Calculated properties

Formula, Symmetry, Case, Method, Result, measured
tetragonal HgCs2GeSe4, I-42m, -, DFT (PBEsol), formation energy from the elements -0.7 eV atom⁻¹, -
monoclinic GaIn3P2Sb2, Cm, under 3 GPa, SG4, cell volume per atom 27 A^3/atom, -
monoclinic GaAuSeS, C2, -, r2SCAN meta-GGA, formation energy from the elements -0.4 eV atom⁻¹, -
monoclinic Sn2SrSbAs, C2/m, -, HSE06 hybrid DFT, calculated energy gap 0.0 eV, -
monoclinic YLa3O8, Cm, lattice fixed to that of YLu3O8, HSE06 hybrid DFT, calculated min. direct gap 5.497 eV, -
tetragonal SnCd2SiN4, I-4, -, mBEEF, hole effective mass (harmonic mean over directions) 1.042 m_0, -
HgTe, F-43m, -, vdW-DF3-opt2, calculated energy gap 0.0 eV, "band gap 0 eV (a semimetal, at an unstated temperature)"
tetragonal ordered Cd0.25Zn0.75Se, P-4m2, (110) in-plane biaxial strain of -1.5%, PBEsol+U, E_strained − E_unstrained 2.396 meV atom⁻¹; direction-averaged in-plane stress σip (positive for tension) -1.097 GPa, -